DFT results

HfV2O6 [Pbcn, orthorhombic]
functional: r2SCAN+U
remark: the magnetic order is undecided
maximum local magnetic moment: 0.80 μ_B
magnetisation μ_0M: 0.26 T
magnetic energy difference ΔE = E_other − E_FM (lowest-energy other order): 1 meV per magnetic atom

Sc3ReO [Cmcm, orthorhombic]
functional: DFT (r2SCAN)
remark: the magnetic order is undecided
maximum local magnetic moment: 0.04 μ_B
magnetisation μ_0M: 0.03 T
absolute DOS spin polarization at E_F: 24 %

Li2MnF6 (lithium hexafluoromanganate(IV)) [P4_2/mnm, tetragonal]
functional: r2SCAN+U
remark: the magnetic order is undecided
maximum local magnetic moment: 2.50 μ_B
magnetisation μ_0M: 0.38 T
magnetic energy difference ΔE = E_other − E_FM (lowest-energy other order): 0.0 meV per magnetic atom

MgPd7Au4 [P4/mmm, tetragonal]
functional: DFT (r2SCAN)
remark: the magnetic order is undecided
maximum local magnetic moment: 0.09 μ_B
magnetisation μ_0M: 0.02 T
absolute DOS spin polarization at E_F: 7 %
magnetic energy difference ΔE = E_other − E_FM (lowest-energy other order): 0.0 meV per magnetic atom

Hf9Cr4Fe [P63/mmc]
functional: DFT (r2SCAN)
maximum local magnetic moment: 2.92 μ_B
magnetisation μ_0M: 0.21 T
absolute DOS spin polarization at E_F: 38 %
magnetic energy difference ΔE = E_other − E_FM (lowest-energy other order): -288 meV per magnetic atom

Ba5O(AsO4)3 [P6_3/m, hexagonal]
functional: DFT (r2SCAN)
maximum local magnetic moment: 0.91 μ_B
magnetisation μ_0M: 0.00 T
magnetic energy difference ΔE = E_other − E_FM (lowest-energy other order): -3 meV per magnetic atom

CuMg4O5 [I4/mmm]
functional: DFT (r2SCAN)
remark: the magnetic order is undecided
maximum local magnetic moment: 0.65 μ_B
magnetisation μ_0M: 0.13 T
absolute DOS spin polarization at E_F: 100 %
magnetic energy difference ΔE = E_other − E_FM (lowest-energy other order): 0.0 meV per magnetic atom

Ni15PtGe4 [P4/mmm, tetragonal]
functional: DFT (r2SCAN)
remark: the magnetic order is undecided
maximum local magnetic moment: 0.64 μ_B
magnetisation μ_0M: 0.22 T
absolute DOS spin polarization at E_F: 67 %
magnetic energy difference ΔE = E_other − E_FM (lowest-energy other order): 1 meV per magnetic atom

GdSbTe3 [R3m, rhombohedral]
functional: DFT (r2SCAN)
maximum local magnetic moment: 7.03 μ_B
magnetisation μ_0M: 0.00 T
magnetic energy difference ΔE = E_other − E_FM (lowest-energy other order): -1 meV per magnetic atom

Fe5Ir3 [R-3m, rhombohedral]
functional: r2SCAN+rVV10
remark: the magnetic order is undecided
maximum local magnetic moment: 3.12 μ_B
magnetisation μ_0M: 1.80 T
absolute DOS spin polarization at E_F: 31 %
magnetic energy difference ΔE = E_other − E_FM (lowest-energy other order): 3 meV per magnetic atom

Fe8Ga [I4/mmm, tetragonal]
functional: OFR2
maximum local magnetic moment: 2.36 μ_B
magnetisation μ_0M: 2.03 T
absolute DOS spin polarization at E_F: 9 %
magnetic energy difference ΔE = E_other − E_FM (lowest-energy other order): 74 meV per magnetic atom

MnCr2Se4 [C2/m, monoclinic]
functional: DFT (r2SCAN)
maximum local magnetic moment: 4.30 μ_B
magnetisation μ_0M: 0.00 T
magnetic energy difference ΔE = E_other − E_FM (lowest-energy other order): -8 meV per magnetic atom

Tm2Cr2C3 [C2/m, monoclinic]
functional: DFT (r2SCAN)
remark: 4f moments left out
maximum local magnetic moment: 0.74 μ_B
magnetisation μ_0M: 0.00 T
absolute DOS spin polarization at E_F: 0.00 %
magnetic energy difference ΔE = E_other − E_FM (lowest-energy other order): -6 meV per magnetic atom

FeV2O4 [Fd-3m, cubic]
functional: r2SCAN+U
maximum local magnetic moment: 3.32 μ_B
magnetisation μ_0M: 0.00 T
experimental value: saturation moment per atom = 0.151 μB (spinel, 4 K)

Ni3Sb4O6F6 [I-43m]
functional: r2SCAN+U
maximum local magnetic moment: 1.73 μ_B
magnetisation μ_0M: 0.00 T
magnetic energy difference ΔE = E_other − E_FM (lowest-energy other order): -53 meV per magnetic atom

Fe5Pd7 [C2/m, monoclinic]
functional: DFT (r2SCAN)
maximum local magnetic moment: 3.43 μ_B
magnetisation μ_0M: 1.24 T
absolute DOS spin polarization at E_F: 61 %
magnetic energy difference ΔE = E_other − E_FM (lowest-energy other order): 28 meV per magnetic atom

Sr3CaHg [Cm, monoclinic]
functional: DFT (r2SCAN)
remark: the magnetic order is undecided
maximum local magnetic moment: 0.08 μ_B
magnetisation μ_0M: 0.02 T
absolute DOS spin polarization at E_F: 19 %

double perovskite barium manganese tungstate
functional: r2SCAN+U
maximum local magnetic moment: 4.24 μ_B
magnetisation μ_0M: 0.00 T
magnetic energy difference ΔE = E_other − E_FM (lowest-energy other order): -8 meV per magnetic atom
experimental value: ordered moment = 4.5 μB (for Mn, give or take 0.1, at 2 K, by neutron diffraction, on a powder)

MgV4W5 [P4/mmm]
functional: DFT (r2SCAN)
remark: the magnetic order is undecided
maximum local magnetic moment: 0.29 μ_B
magnetisation μ_0M: 0.09 T
absolute DOS spin polarization at E_F: 3 %
magnetic energy difference ΔE = E_other − E_FM (lowest-energy other order): 3 meV per magnetic atom

CoSeBr [Pmmn]
functional: r2SCAN+rVV10
remark: the magnetic order is undecided
maximum local magnetic moment: 0.08 μ_B
magnetisation μ_0M: 0.00 T
absolute DOS spin polarization at E_F: 56 %
magnetic energy difference ΔE = E_other − E_FM (lowest-energy other order): -0.2 meV per magnetic atom

Mn3Co20B6 [Fm-3m, cubic]
functional: DFT (r2SCAN)
maximum local magnetic moment: 3.48 μ_B
magnetisation μ_0M: 1.55 T
magnetic energy difference ΔE = E_other − E_FM (lowest-energy other order): 26 meV per magnetic atom
experimental value: Mn3Co20B6 (alloy, Fm-3m): saturation moment per atom = 0.6931 μB (6 K, SQUID magnetometry)

MnRhSi [Pnma]
functional: DFT (r2SCAN)
remark: the magnetic order is undecided
maximum local magnetic moment: 3.77 μ_B
magnetisation μ_0M: 1.07 T
absolute DOS spin polarization at E_F: 7 %
magnetic energy difference ΔE = E_other − E_FM (lowest-energy other order): 4 meV per magnetic atom

CaNi5 [P6/mmm]
functional: DFT (r2SCAN)
maximum local magnetic moment: 0.62 μ_B
magnetisation μ_0M: 0.38 T
absolute DOS spin polarization at E_F: 69 %
magnetic energy difference ΔE = E_other − E_FM (lowest-energy other order): 30 meV per magnetic atom

BaCrTeO6 [C2]
functional: DFT (r2SCAN)
maximum local magnetic moment: 1.64 μ_B
magnetisation μ_0M: 0.00 T
magnetic energy difference ΔE = E_other − E_FM (lowest-energy other order): -4 meV per magnetic atom

Mn5O8 [C2/m, monoclinic]
functional: DFT (r2SCAN)
maximum local magnetic moment: 3.96 μ_B
magnetisation μ_0M: 0.00 T
magnetic energy difference ΔE = E_other − E_FM (lowest-energy other order): -42 meV per magnetic atom
experimental value: ordered moment = 3.8 μB (for Mn, 9 K, neutron powder diffraction)

Sc2CoIn [Fm-3m]
functional: DFT (r2SCAN)
maximum local magnetic moment: 1.79 μ_B
magnetisation μ_0M: 0.00 T
absolute DOS spin polarization at E_F: 0.00 %
magnetic energy difference ΔE = E_other − E_FM (lowest-energy other order): -19 meV per magnetic atom

CoNi2B [Pnma]
functional: DFT (r2SCAN)
maximum local magnetic moment: 1.51 μ_B
magnetisation μ_0M: 0.61 T
absolute DOS spin polarization at E_F: 38 %
magnetic energy difference ΔE = E_other − E_FM (lowest-energy other order): 14 meV per magnetic atom

Y3VO6 [R-3, rhombohedral]
functional: r2SCAN+U
remark: the magnetic order is undecided
maximum local magnetic moment: 1.59 μ_B
magnetisation μ_0M: 0.17 T
magnetic energy difference ΔE = E_other − E_FM (lowest-energy other order): 0.0 meV per magnetic atom

Ni2Se [Cmcm]
functional: DFT (r2SCAN)
remark: the magnetic order is undecided
maximum local magnetic moment: 0.57 μ_B
magnetisation μ_0M: 0.00 T
absolute DOS spin polarization at E_F: 0.00 %
magnetic energy difference ΔE = E_other − E_FM (lowest-energy other order): -1 meV per magnetic atom

HfFeSi [Pnma, orthorhombic]
functional: DFT (r2SCAN)
maximum local magnetic moment: 2.25 μ_B
magnetisation μ_0M: 0.52 T
absolute DOS spin polarization at E_F: 70 %

Ti4CoBi2 [I4/mcm, tetragonal]
functional: DFT (r2SCAN)
remark: the magnetic order is undecided
maximum local magnetic moment: 0.40 μ_B
magnetisation μ_0M: 0.00 T
absolute DOS spin polarization at E_F: 0.00 %
magnetic energy difference ΔE = E_other − E_FM (lowest-energy other order): -4 meV per magnetic atom

Sc5In2O2 [Imma, orthorhombic]
functional: DFT (r2SCAN)
remark: the magnetic order is undecided
maximum local magnetic moment: 0.08 μ_B
magnetisation μ_0M: 0.04 T
absolute DOS spin polarization at E_F: 31 %
magnetic energy difference ΔE = E_other − E_FM (lowest-energy other order): 1 meV per magnetic atom